DFT results

With LDA, we obtain for ferruccite (NaBF4) (space group Cmcm) (at 1.5 GPa) a calculated smallest direct gap of 8.090 eV.
Calculations on Al₃P₂As (space group Imm2) (+1.5% biaxial strain in the (100) plane) with r2SCAN yield a calculated smallest direct gap of 1.831 eV.
Calculations on hawleyite (cadmium sulfide) with HSE06 yield a calculated smallest direct gap of 2.134 eV. Measurements on it find a band gap of 2.42 eV (sphalerite, 298 K).
Calculations on sodium monouranate (Na₂UO₄) (space group I4/mmm) with r2SCAN yield a calculated smallest direct gap of 2.429 eV.
Calculations on 3C-aluminum nitride (-1.5% biaxial strain in the (001) plane) with DSH yield a calculated smallest direct gap of 6.335 eV. In the lab, AlN (F-43m) shows a smallest direct gap of 5.93 eV (film, spectroscopic ellipsometry).
Calculations on Sr2Ca2SbBiO (space group I4mm) (-2% uniaxial strain along [001]) with r2SCAN yield a calculated smallest direct gap of 1.270 eV.
With CAM-B3LYP, we obtain for carbon (C) (space group Fd-3m) (-2.4% biaxial strain in the (110) plane) a calculated smallest direct gap of 9.859 eV, an energy relative to the unstrained cell of 28.30 meV/atom and a mean in-plane stress, positive in tension of -34.73 GPa. Experiment gives unstrained C (diamond, Fd-3m) a smallest direct gap of 7.3 eV (298 K).
With DD-PBE0, we obtain for Al₂PAs (space group P3m1) (at 2 GPa) a calculated smallest direct gap of 2.681 eV.
With DD-r2SCANH, we obtain for SiBr₂Cl (space group C2/m) (at 1 GPa) a calculated smallest direct gap of 7.068 eV.
Calculations on Be₂Cd₂S₃Te (space group R3m) with revTPSS yield a calculated smallest direct gap of 1.226 eV.
With r2SCAN, we obtain for Na2Pd3O4 (space group Immm) (-1% uniaxial strain along [001]) a calculated smallest direct gap of 0.592 eV.
Calculations on CdSb-type zinc monoarsenide (at 12 GPa) with HSE06 (remark: doubtful) yield a calculated smallest direct gap of 1.824 eV.